Simulation summary

DFT (PBEsol) run on GaIn3TeSeS2 (Pm), 2:2 superlattice finished: formation energy = -0.42 eV/atom
DFT (PBEsol) run on Zr2SnPt (Amm2), 3 + 3 superlattice finished: formation energy = -0.77 eV/atom
TM run on PtNiTiSc3 (Pmma), 2:2 superlattice (remark: doubtful: it includes the strain energy of another functional's geometry) finished: formation energy = -0.46 eV/atom
DFT (r2SCAN) run on Pd2Ga3 (P-3m1) finished: formation energy = -0.54 eV/atom
SevenNet-0 (machine-learned potential) run on Cu3Hf2 (P4/nmm) finished: formation energy = -0.14 eV/atom
N12 run on ordered Ta0.25Nb0.75Ni (I4mm) (remark: doubtful: it includes the strain energy of another functional's geometry) finished: formation energy = -0.18 eV/atom
SCAN run on GaAlMgSe4 (P2), 2:2 superlattice (remark: doubtful: it includes the strain energy of another functional's geometry) finished: formation energy = -0.99 eV/atom
DFT (PBEsol) run on WPtRhCo (Pma2), 2 + 2 superlattice finished: formation energy = -0.20 eV/atom
BEEF-vdW run on GaVO4 (P2/c) finished: formation energy = -2.07 eV/atom
hybrid DFT (HSE06) run on HfScN2 (P4/mmm) (remark: doubtful: it includes the strain energy of another functional's geometry) finished: formation energy = -2.08 eV/atom
DFT (PBEsol) run on AlPd2Ca (Pmmn) finished: formation energy = -0.74 eV/atom
vdW-DF-cx run on Cu3Au-type Cu3Pt (remark: doubtful: it includes the strain energy of another functional's geometry) finished: formation energy = -0.11 eV/atom; vs experiment: formation enthalpy -43.19 kJ/mol (powder, direct synthesis calorimetry)